## Nb4W2CoNi (R-3m)
r2SCAN meta-GGA results
remark: doubtful
net magnetic moment μ: 0.33 Bohr magnetons per atom

## TaP (I41md), -1.5% biaxial strain in the (100) plane
DFT-LDA results
calculated E_gap: 0.00 eV
experimental value: unstrained TaP (I41md): band gap 0 eV (metallic, no gap)

## Ba4SiGe3 (Cm)
DFT (PBEsol) results
elastic-constant Debye temperature TD: 199.0 K

## PtNb2S6 (P-1, #2), Cm order
BEEF-vdW results
calculated E_gap: 0.00 eV